DFT results

| Formula | Space group | System | experimental value | Method | Remark | Result |
|---|---|---|---|---|---|---|
| Al3As2P | I-4m2, tetragonal | in the Ga3PAs2 lattice | - | MN15 | - | computed E_g (direct) 3.805 eV |
| CoHf2In | P4/mmm, tetragonal | ↑↓↑↓ spin stacking of (001) planes | - | r²SCAN | - | D(E) averaged from about 0.4 eV below to about 0.4 eV above E_F 0.715 states/eV per atom; largest local magnetic moment (spin contribution) 1.225 μB |
| AgCuHgGeSe4 | Aem2 | - | - | GGA-PBEsol | - | V/N 24.5 Å^3/atom |
| C7H10O5 | P2_1, monoclinic | external pressure of 0.5 GPa | - | r²SCAN+D3(BJ) | - | computed E_g (direct) 5.031 eV |
| ClLaNiO6 | P312, trigonal | - | - | r²SCAN | not the ground state | C33 207.4 GPa; C44 57.07 GPa; largest local magnetic moment (spin contribution) 1.634 μB; ν_H 0.336; aggregate compressional wave velocity V_P 6.556 km/s; transverse sound velocity v_t of the polycrystalline aggregate 3.255 km/s |
| Cu2O2Sr | I4_1/amd, tetragonal | +1% isotropic strain within the (100) plane | unstrained Cu2O2Sr (I41/amd): band gap 3.3 eV | HSE | - | computed E_g (direct) 3.245 eV; harmonic mean of the directional hole effective masses 0.911 m0; strain energy per atom 1.424 meV atom⁻¹; mean in-plane stress σ_∥ (positive = tensile) 1.670 GPa |
| Ag3CoNi4 | P4mm, tetragonal | - | - | PET-OMat-S (machine-learned potential) | - | minimum optical phonon frequency ω_min at the Γ point (imaginary modes negative) 92.98 cm^-1 |
| As3GaIn3Sb | Amm2, orthorhombic | - | - | MACE-MPA-0 (machine-learned potential) | without LO-TO splitting | maximum zone-center phonon frequency (no LO-TO splitting) 222 cm^-1 |
| C2Ta3 | Cmcm, orthorhombic | - | - | r²SCAN | - | D(E) averaged from about 0.2 eV below to about 0.2 eV above E_F 0.368 states/eV per atom |
| HfO8Sn3 | P2, monoclinic | external pressure of 6 GPa | - | HSE06@PBE | - | computed E_g (direct) 4.428 eV |
| CaFeP2Rh | C2, monoclinic | - | - | GGA-PBEsol | doubtful: it relaxed to a cell whose proportions differ from the given one's by over 8% | D(E) averaged from about 0.4 eV below to about 0.4 eV above E_F 0.499 states/eV per atom; ΔE relative to the I-4m2 configuration -30.92 meV atom⁻¹ |
| HfS4Sn | C2/m, monoclinic | -3% isotropic strain within the (100) plane | - | r²SCAN+D3(BJ) | - | computed bandgap energy 0.50 eV |
| K | Im-3m | - | shear modulus 1.3 GPa (bcc), Young's modulus 3.4 GPa, C11 3.7 GPa (bcc, single crystal, 298 K), C12 3.1 GPa (cubic, single crystal, 298 K, adiabatic), C44 1.88 GPa (single crystal, 298 K, adiabatic), Poisson's ratio 0.35 (bcc) | MACE-MPA-0 (machine-learned potential) | - | G_Hill 1.03 GPa; Young's modulus (Voigt–Reuss–Hill average) 2.87 GPa; C11 5.01 GPa; C12 3.94 GPa; C44 1.61 GPa; ν_H 0.389 |
| AuInO2 | R-3m, rhombohedral | in the AgInO2 lattice | - | MACE-MPA-0 (machine-learned potential) | without LO-TO splitting | maximum zone-center phonon frequency (no LO-TO splitting) 505 cm^-1 |
| Ta3WS6 | R3 | +2.4% uniaxial strain along [11-20] | - | GGA-PBEsol | - | D(E) averaged from about 0.2 eV below to about 0.2 eV above E_F 0.522 states/eV per atom; strain energy per atom 2.309 meV atom⁻¹; uniaxial normal stress (compression negative) 1.687 GPa |
| Cu6PbTe8W | F-43m, cubic | - | - | PET-OMAD-S (machine-learned potential) | - | aggregate compressional wave velocity V_P 2.860 km/s; transverse sound velocity v_t of the polycrystalline aggregate 1.398 km/s; Debye temperature from elastic wave velocities 156.5 K |